Computed values

crystal & symmetry & method & vibrationally corrected PBEsol equilibrium volume at room temperature [Å³/atom] & measured \\
\hline
YbAg2Si2 & I4/mmm & PBEsol, at 300 K with vibrations & 18.23 & - \\
Zr2Ga & I4/mcm & PBEsol, at 300 K with vibrations & 19.89 & volume = 20.39 Å³/atom (diffraction) \\
Sm2TlGe2 & P4/mbm & PBEsol, at 300 K with vibrations & 24.03 & - \\
HoPd5Ge & P4/mmm & PBEsol, at 300 K with vibrations & 16.62 & - \\
BaPd5P3 & Cmcm & PBEsol, at 300 K with vibrations & 17.22 & - \\
BaPd4Ge12 & Im-3 & PBEsol, at 300 K with vibrations & 19.31 & - \\
SmB2C2 & P4/mbm & PBEsol, at 300 K with vibrations & 10.57 & - \\
Li2RhSb & F-43m & PBEsol, at 300 K with vibrations & 15.05 & - \\
MgPd6SnB & F-43m & PBEsol, at 300 K with vibrations & 14.78 & - \\
Li3TbBi2 & P-3m1 & PBEsol, at 300 K with vibrations & 22.48 & volume = 22.48 Å³/atom (200 K, diffraction) \\
Ho3MgC & Pm-3m & PBEsol, at 300 K with vibrations & 23.55 & - \\
Hf5Si3C & P63/mcm & PBEsol, at 300 K with vibrations & 16.30 & - \\